{"formula": "Zr4Mo3", "sg": "C2/m, #12", "xc": "r2SCAN", "calculated density [g cm⁻³]": 8.012, "mean NN distance [angstrom]": 2.788, "lattice parameter a [angstrom]": 10.22, "cell length b [angstrom]": 4.746, "c-axis lattice parameter [angstrom]": 5.619, "angle β between the conventional lattice vectors a and c [degrees]": 96.85}
{"formula": "carbon dioxide", "sg": "Pnma, #62", "case": "Pnma symmetry before optimization", "xc": "r²SCAN+D3(BJ)", "formation energy from the elements [eV per atom]": -1.4}
{"formula": "Sr3NiBi2O9", "sg": "P-3m1, #164", "xc": "r2SCAN", "mean density of states in a window of roughly ±0.4 eV centred on EF [states/eV per atom]": 0.100}
{"formula": "YGeSi", "sg": "Cmcm", "xc": "HSE06", "calculated energy gap [eV]": 0.0}
{"formula": "L10 iron palladium", "sg": "P4/mmm, #123", "case": "spin-parallel state", "xc": "SCAN+rVV10", "calculated energy gap [eV]": 0.0}
{"formula": "Ag3Zn8", "sg": "C2/m, #12", "xc": "PBEsol", "mean density of states in a window of roughly ±0.4 eV centred on EF [states/eV per atom]": 0.240}
{"formula": "Sn6Pb2O", "sg": "P-3m1, #164", "xc": "PBEsol", "formation energy from the elements [eV per atom]": -0.2}
{"formula": "C2H8MgN2O4S2", "sg": "P21/c", "case": "at 8 GPa", "xc": "HSE06+D3", "lattice parameter a [angstrom]": 6.744, "cell length b [angstrom]": 9.047, "c-axis lattice parameter [angstrom]": 5.938, "calculated density [g cm⁻³]": 2.021, "mean NN distance [angstrom]": 1.138}
{"formula": "Lu3ScHfN4", "sg": "Cm, #8", "case": "[010]–[100] shear strain: +4.5%", "xc": "r2SCAN", "mean NN distance [angstrom]": 2.229, "shortest Sc–X distance (X in the first shell) [angstrom]": 2.183, "maximum first-shell Sc–neighbour separation r_max [angstrom]": 2.428}
{"formula": "KTlInF7", "sg": "Immm, #71", "case": "Imm2 ordering, 100% unlike pairs", "xc": "HSE06", "calculated energy gap [eV]": 4.6}
{"formula": "InAl3BAs5", "sg": "R3m, #160", "case": "[11-20]–[1-100] shear strain: +2.25%", "xc": "PBEsol", "remark": "doubtful: the k-mesh, or the interpolation on it, may be too coarse", "strain energy per atom [meV atom⁻¹]": 0.979, "shear stress [GPa]": 0.733}
{"formula": "Au4In3Sb", "sg": "Cmmm, #65", "xc": "PBEsol", "atomic volume [Å³ per atom]": 22}
{"formula": "MnNi5", "sg": "Imm2, #44", "xc": "PBEsol", "remark": "not the ground state", "total magnetic moment per atom [μB/atom]": 0.2}
{"formula": "wurtzite gallium phosphide", "xc": "SCAN", "atomic volume [Å³ per atom]": 21, "measured": "GaP (F-43m): volume 20.24 Å³/atom (diffraction)"}
{"formula": "ZrHf2Al4", "sg": "I4/mmm", "xc": "SevenNet-0 (machine-learned potential)", "second-order elastic constant C44 [GPa]": 11.02, "isotropic Poisson ratio (VRH)": 0.389, "polycrystalline longitudinal elastic wave velocity vl [km s⁻¹]": 4.423, "polycrystalline transverse sound velocity [km s⁻¹]": 1.886, "elastic Debye temperature θD [K]": 237.0}
{"formula": "RbCrSe2O8", "sg": "P-3, #147", "case": "spin-parallel state", "xc": "r2SCAN", "atomic volume [Å³ per atom]": 15}
{"formula": "Au2InO4", "sg": "I41/a, #88", "xc": "r2SCAN", "mean density of states in a window of roughly ±0.4 eV centred on EF [states/eV per atom]": 0.475}
{"formula": "Ca2ZnO3", "sg": "Immm, #71", "xc": "PBEsol", "calculated energy gap [eV]": 2.8}
{"formula": "InV4NiSe8", "sg": "F-43m, #216", "xc": "r2SCAN", "remark": "doubtful; without LO-TO splitting", "highest-frequency Γ mode without LO–TO splitting [1/cm]": 272}
{"formula": "ZnCdH4F8", "sg": "F222, #22", "xc": "LDA", "calculated minimum direct band gap [eV]": 4.548}
{"formula": "RbO3I", "sg": "R3m, #160", "case": "lattice parameters set to KO3I values", "xc": "r2SCAN", "mean Rb-site bond distance (CN = 12) [angstrom]": 3.170}
{"formula": "AuSbO2", "sg": "C2/m, #12", "xc": "LDA", "remark": "doubtful: it includes the strain energy of another functional's geometry", "formation energy from the elements [eV per atom]": -0.9}
{"formula": "VNbO4", "sg": "I-4m2, #119", "xc": "LDA+U", "total magnetic moment per atom [μB/atom]": 0.3}
{"formula": "Na2CuSbS4", "sg": "Amm2, #38", "case": "biaxial ε∥ = -1.5%, (001) plane", "xc": "MACE-MPA-0 (machine-learned potential)", "remark": "doubtful: it relaxed to a cell whose proportions differ from the given one's by over 8%", "atomic volume [Å³ per atom]": 26}
{"formula": "In4GaB2P7", "sg": "Imm2, #44", "case": "biaxial ε∥ = +1%, (010) plane", "xc": "r2SCAN", "lattice parameter a [angstrom]": 3.852, "cell length b [angstrom]": 27.11, "c-axis lattice parameter [angstrom]": 5.510, "calculated density [g cm⁻³]": 4.429, "mean NN distance [angstrom]": 2.267, "shortest B–X distance (X in the first shell) [angstrom]": 1.977}
{"formula": "Zn4STe3", "sg": "P-43m", "xc": "Stillinger-Weber (force field)", "atomic volume [Å³ per atom]": 26}
{"formula": "KBiSeTe", "sg": "R3m, #160", "xc": "PBEsol", "calculated energy gap [eV]": 1.2}
{"formula": "MgCd2ZnTe4", "sg": "R3m, #160", "xc": "r2SCAN", "atomic volume [Å³ per atom]": 33}
{"formula": "Co2PtNi", "sg": "Pmma, #51", "xc": "rMS-RPBEl", "mean density of states in a window of roughly ±0.2 eV centred on EF [states/eV per atom]": 0.816, "spin polarization ratio near the Fermi energy [%]": -53.52, "maximum spin magnetic moment on a single atom [μB]": 1.913}
{"formula": "Sc4CoAu2Ga", "sg": "R-3m", "xc": "PET-OMat-S (machine-learned potential)", "min. optical phonon freq. at Γ (imag. as negative) [1/cm]": 40.24}
{"formula": "Y4Sb3Te", "sg": "Pmm2, #25", "xc": "PET-OMAD-S (machine-learned potential)", "shear modulus (VRH average) [GPa]": 33.67, "E_VRH [GPa]": 85.27, "isotropic Poisson ratio (VRH)": 0.266, "polycrystalline longitudinal elastic wave velocity vl [km s⁻¹]": 4.197, "polycrystalline transverse sound velocity [km s⁻¹]": 2.369, "elastic Debye temperature θD [K]": 254.3}
{"formula": "BaSrCu3O5", "sg": "C2/m, #12", "case": "C2/m ordering, 80% unlike pairs", "xc": "SevenNet-l3i5 (machine-learned potential)", "formation energy from the elements [eV per atom]": -1.4}